PBE+D3 predicts that B2 CsBr has an a-axis length of 4.304 angstrom. As measured, CsBr (Pm-3m) has a = 4.29 Å (CsCl type). HSEsol predicts that cubic Cu3N (No. 221) has an a-axis length of 3.775 angstrom. Experimentally, it has a = 3.81 Å (D0_9). optB88-vdW predicts that cubic MgS (No. 216) has an a-axis length of 5.674 angstrom. When it is measured, a = 5.62 Å (zincblende). r2SCAN+D4 gives cubic PdGa (No. 198) an a-axis length of 4.887 angstrom. As measured, it has a = 4.89 Å (FeSi type). RPBE gives Laves phase CsBi2 an a-axis length of 10.018 angstrom. Experiment gives it a = 9.76 Å (C15 Cu2Mg type). revPBE gives γ′-Fe4N an a-axis length of 3.816 angstrom. As measured, it has a = 3.788 Å (cubic, Fe4N type, 5.69% N). r2SCAN+D4 gives tetragonal InAlP2 (No. 122) an a-axis length of 5.673 angstrom and a unit-cell edge length c of 11.290 angstrom. RPBE gives A15 Nb3Au an a-axis length of 5.266 angstrom. As measured, Nb3Au (Pm-3n) has a = 5.2 Å (experimental value quoted from earlier compilations). LDA gives hexagonal Laves phase LaOs2 an a-axis length of 5.282 angstrom and a unit-cell edge length c of 9.106 angstrom. Experiment gives it a = 5.419, c = 9.083 Å (MgZn2 type (C14)). revPBE+D3 predicts that tetragonal SrMg3SiN4 (No. 88) has an a-axis length of 11.437 angstrom and a unit-cell edge length c of 13.498 angstrom. When SrMg3SiN4 (I41/a) is measured, a = 11.495, c = 13.512 Å (293 K, diffraction). vdW-DF3-opt2 predicts that tetragonal KBH4 has an a-axis length of 4.623 angstrom and a unit-cell edge length c of 6.478 angstrom. When it is measured, a = 4.684, c = 6.571 Å (diffraction). AM05 predicts that PtPb (P63/mmc) has an a-axis length of 4.300 angstrom and a unit-cell edge length c of 5.467 angstrom. In the lab, it shows a = 4.258, c = 5.467 Å (anti-NiAs type, 298 K). r2SCAN+D4 gives L12 HfRh3 an a-axis length of 3.905 angstrom. In the lab, HfRh3 (Pm-3m) shows a = 3.912 Å (Cu3Au type). RPBE gives yellow-phase CsPbI3 an a-axis length of 11.640 angstrom, a lattice constant b of 5.021 angstrom and a unit-cell edge length c of 18.736 angstrom. In experiments on CsPbI3 (Pnma), a = 10.455, b = 4.801, c = 17.773 Å (powder X-ray diffraction, on the paper's own axes). r2SCAN+rVV10 gives orthorhombic LaTe3 (No. 63) an a-axis length of 4.432 angstrom, a lattice constant b of 26.629 angstrom and a unit-cell edge length c of 4.384 angstrom. As measured, it has a = 4.392, b = 26.245, c = 4.417 Å (powder XRD, on the paper's own axes). vdW-DF2 gives ZnS2 (Pa-3) an a-axis length of 6.190 angstrom. In the lab, it shows a = 5.954 Å (pyrite, synthesized under high pressure).